## orthorhombic K₃SbS₄ (space group Cmc2₁, orthorhombic)
mBJ results
theoretical energy band gap: 3.23 eV

## monoclinic ordered Sn₀.₅Ge₀.₅O₂(010) surface (space group P2₁/c, monoclinic), 7.0 Å film
HSE06@PBE results
theoretical energy band gap: 3.17 eV

## orthorhombic ordered Ge₀.₅Si₀.₅O₂ (space group C222₁, orthorhombic)
PBE0@PBE results
theoretical energy band gap: 7.10 eV

## cubic BN(110) surface (space group F-43m, cubic), 5.1 Å film
PBE0@PBE results
theoretical energy band gap: 4.82 eV
observed: bulk BN (zincblende, F-43m): band gap = 6.2 eV (298 K)

## orthorhombic Pd₂Ga(010) surface (space group Pnma, orthorhombic), 4.1 Å film
PBE results
theoretical energy band gap: 0.00 eV

## Ga₆Te₂Se₃S, two-dimensional crystal
rSCAN results
theoretical energy band gap: 2.00 eV

## AlN (space group F-43m), (110) surface, 9.2 Å film
r2SCAN results
theoretical energy band gap: 3.22 eV
observed: bulk AlN (zincblende, F-43m): band gap = 5.4 eV (indirect)

## Li3Ga2AlO6 (space group C2/m)
HSE06@PBE results
theoretical energy band gap: 6.27 eV

## trigonal ordered Ga₀.₅Al₀.₅N (space group P3m1, trigonal)
r2SCAN results
theoretical energy band gap: 3.39 eV

## zincblende GaAs (space group F-43m, cubic)
PBEsol results
remark: doubtful
theoretical energy band gap: 0.43 eV
observed: band gap = 1.43 eV (sphalerite, at Γ)

## R8 Si
LAK results
theoretical energy band gap: 0.25 eV
observed: Si (diamond cubic, Fd-3m): band gap = 1.12 eV (300 K, absorptance spectroscopy with Tauc analysis)

## β-Ga2O3 (space group C2/m), (100) surface, 18.2 Å film
WC results
theoretical energy band gap: 1.91 eV
observed: bulk Ga2O3 (β, C2/m): optical gap = 4.7 eV (single crystal, (100) face, UV transmission)

## ScBiSb₂Se₂Te₄, two-dimensional crystal
HSE06 results
theoretical energy band gap: 1.28 eV

## monoclinic SnGeSi₄O₁₂ (space group C2, monoclinic)
r²SCANh results
theoretical energy band gap: 5.23 eV

## monoclinic Ta₂NbGe₃Si₃ (space group C2, monoclinic)
LDA results
theoretical energy band gap: 0.00 eV

## monoclinic W₂MoSiGe₅(001) surface (space group C2, monoclinic), 13.5 Å film
revTPSS results
theoretical energy band gap: 0.00 eV